| Compound | Space group | System | Method | Remark | Result | measured |
|---|---|---|---|---|---|---|
| AsGe₃La₈Te₄ | R3̄m | point defect V_Te (q = 0) (site 1 of 2), 32-site supercell | DFT-PBEsol | - | density of states within about 0.4 eV of the Fermi level 0.418 states/eV per atom | - |
| CN₃Ti₈ | P4̄m2 | point defect B_N (site 1 of 2), 1 out of 6 | DFT (r2SCAN) | - | substitution energy 3.75 eV | - |
| stannite Cu₂HgS₄Sn | - | - | hybrid DFT (HSE06) | - | theoretical widest gap near the Fermi level 0.731 eV; theoretical gap between filled and empty levels 0.731 eV | band gap 0.83 eV (powder, UV/Vis/NIR diffuse reflectance) |
| Al₂GaInO₆ | R3̄ | point defect V_In (q = 0), 40-site supercell | PBEsol+D3(BJ) | - | theoretical widest gap near the Fermi level 3.146 eV; theoretical gap between filled and empty levels 0.000 eV | - |
| Al₃Ti₂Zn | Cmmm | - | DFT (LDA) | - | theoretical band gap 0.00 eV | - |
| permingeatite (Cu₃SbSe₄) | - | point defect Li_Cu (site 1 of 2), 1 out of 12 | hybrid DFT (HSE06) | doubtful: it includes the strain energy of another functional's geometry | substitution energy -1.63 eV | - |
| Tl2ReBr6 | C2/m | sheet, 2 layers | rVV10 | not the ground state | cleavage energy 0.30 J/m2 | - |
| Mg3CdSn2O8 | Imm2 | Cl substituting for O (next to 1 Cd, 2 Mg and 1 Sn), 1 in 16 | DFT (r2SCAN) | - | substitution energy 3.23 eV | - |
| ordered IrGa₀.₂Al₀.₈ | P4/mmm | point defect Ga_Al (q = 0) (site 2 of 2), 40-site supercell | r²SCAN+D3(BJ)-ATM | - | density of states within about 0.4 eV of the Fermi level 0.358 states/eV per atom | - |
| Ge₄ScTi(010) | Amm2 | 9.3 Å thick film | BEEF-vdW | doubtful: it includes the strain energy of another functional's geometry | surface energy 1.45 J/m2 | - |
| Al₂BIn₂P₅ | Cm | - | GFN1-xTB (tight binding) | - | volume 21.1 Å³/atom | - |
| thallic fluoride(010) | Pnma | 10.6 Å thick film | DFT-PBEsol | - | electron affinity 7.76 eV | - |
| chalcopyrite CuGaSe2 | I-42d | S substituting for Se, 1 in 16 | hybrid DFT (HSE06) | doubtful: it includes the strain energy of another functional's geometry | substitution energy -0.15 eV | - |
| Cd₂MgSe₃ | Cm | - | hybrid DFT (HSE06) | - | theoretical widest gap near the Fermi level 2.023 eV; theoretical gap between filled and empty levels 2.023 eV | - |
| PdPt₃Se₈ | - | isolated sheet | HSEsol | - | ionization potential 6.05 eV | - |
| L12 Pt₃Sn(111) | - | 11.6 Å thick film | DFT (r2SCAN) | - | surface energy 1.39 J/m2 | - |
| Sn4GeS4Se6 | Cm | sheet, 1 layer | HSE06+D3(BJ) | - | theoretical band gap 1.36 eV | - |
| AsMgPSi(010) | Cc | 12.4 Å thick film | DFT-PBEsol | - | electron affinity 4.33 eV | - |
| F₄H₅InNO | P1̄ | point defect V_H (q = 0) (site 3 of 5), 24-site supercell | DFT (r2SCAN) | doubtful | largest spin moment on one atom 0.644 μB | - |
| InSbSe₃ | - | point defect Ti_In in a sheet, 1 out of 4 | DFT (r2SCAN) | - | net spin moment of the cell 1 μB; largest spin moment on one atom 0.863 μB | - |
| CsMgTlCl6 | P312 | (11-20) surface, 6.6 Å film | HISS+SOC | - | electron affinity 4.68 eV | - |
| HfNiY | P4/nmm | - | MACE-MPA-0 (machine-learned potential) | - | lowest optical phonon at the zone centre (negative if imaginary) 76.08 cm⁻¹ | - |
| Sc8SnSb5 | I-4 | neutral Ar interstitial, 28-atom cell | hybrid DFT (HSE06) | - | density of states within about 0.4 eV of the Fermi level 0.713 states/eV per atom | - |
| tetragonal strontium hafnium oxide | - | point defect Re_Hf, 1 out of 8 | HISS | - | theoretical widest gap near the Fermi level 3.801 eV; theoretical gap between filled and empty levels 3.801 eV; net spin moment of the cell 3 μB; largest spin moment on one atom 1.802 μB | undoped SrHfO3 (cubic perovskite, Pm-3m): band gap 6.1 eV |